[r2SCAN+U] Mn2(SO4)3 (P21/c, no. 14): volume = 12 Å³/atom
[DD-RSH-CAM, with the vacuum from r2SCAN] AcSCl (Pnma, no. 62), (001) surface: ionisation energy by DD-RSH-CAM = 6.24 eV, electron affinity by DD-RSH-CAM = 1.36 eV
[GGA-PBE] Zr2CH (Fd-3m, no. 227): formation energy = -0.7 eV/atom
[r²SCAN] Ca2Y2BeN4 (P4/nmm, no. 129): density = 4.13 g/cm³, energy above competing phases = 14 meV/atom, cohesive energy = 5.42 eV/atom
[HSEsol] KYSiS4 (P21, no. 4): formation energy = -1.6 eV/atom
[r2SCAN+U+rVV10] CsMo2Br6Cl (I41/amd, no. 141): net magnetic moment = 0.0 μB/atom
[HSE] CsAgPO4 (Cmme, no. 67): volume = 18 Å³/atom
[HSE] KZnSb (P213, no. 198): theoretical least direct gap = 1.64 eV
[r²SCAN] WMoSi4 (P4/mmm, no. 123): density = 8.11 g/cm³, energy above competing phases = -1 meV/atom, states at Fermi level = 0.067 per eV per atom
[HSE] Tl2CN2 (C2/m, no. 12): theoretical least direct gap = 2.19 eV
[r2SCAN+rVV10] Ba2AgCoS4 (P21/m, no. 11): density = 4.89 g/cm³, energy above competing phases = 57 meV/atom, cohesive energy = 4.49 eV/atom, states at Fermi level = 0.60 per eV per atom
[r2SCAN+U] Ba2CrTaO6 (P63/mmc, no. 194): volume = 13 Å³/atom
[r²SCAN] La3Co4Ge4 (I4/mmm, no. 139): volume = 19 Å³/atom
[GGA-PBEsol] Li5Cr2H13 (C2/m): volume = 7 Å³/atom
[r²SCAN] Ba2MgO3 (Immm, no. 71): bulk modulus = 85 GPa
[r²SCAN] SrLaAlO4 (Cmcm, no. 63): density = 5.94 g/cm³, cohesive energy = 6.40 eV/atom; vs experiment: SrLaAlO4 (tetragonal, I4/mmm): density = 5.93 g/cm³
[r2SCAN+rVV10] Ge2W5As2Te10 (P3m1): density = 8.55 g/cm³, energy above competing phases = 49 meV/atom, cohesive energy = 4.33 eV/atom
[r²SCAN] Rb4Pb4Sn5 (I4mm, no. 107): volume = 43 Å³/atom
[r2SCAN+rVV10] CrVO5 (Pnma): density = 3.53 g/cm³, cohesive energy = 5.46 eV/atom
[r²SCAN] CaGeF6 (R-3, no. 148), NM calculation: volume = 14 Å³/atom
[r2SCAN+U] Co2O(PO4) (C2/c): theoretical least direct gap = 1.27 eV
[r²SCAN] Mg5Au5Sn7 (P3m1, no. 156): net magnetic moment = 0.0 μB/atom
[r²SCAN] Ni2Ga3Bi (R-3m, no. 166): volume = 18 Å³/atom
[r²SCAN] CsBiO3 (P-31c): volume = 20 Å³/atom
[HSE] TlInBr2 (R-3m, no. 166): theoretical least direct gap = 2.26 eV
[r²SCAN] Mg2Cd2SeS3 (P-4m2, no. 115): formation energy = -1.2 eV/atom
[r2SCAN+rVV10] PbHfBr6 (P-31c, no. 163): volume = 32 Å³/atom
[r²SCAN] ferroelectric RDP (RbH2PO4): shear modulus = 13 GPa, Young's modulus = 35 GPa
[GGA-PBE] Mn2Ge2P (P-4c2, no. 116): formation energy = -0.2 eV/atom
[HSEsol] RbHgP (P63/mmc, no. 194): volume = 29 Å³/atom
[GGA-PBE] GaTa4Te4S4 (F-43m, no. 216): largest atomic moment = 0.08 μB, magnetisation = 0.02 T, size of the spin polarisation at Fermi level = 45 %, lead of parallel spins over the best other order = 0.0 meV per magnetic atom
[HSE] KNaSO4 (P3m1): volume = 14 Å³/atom; vs experiment: volume = 13.96 Å³/atom (diffraction)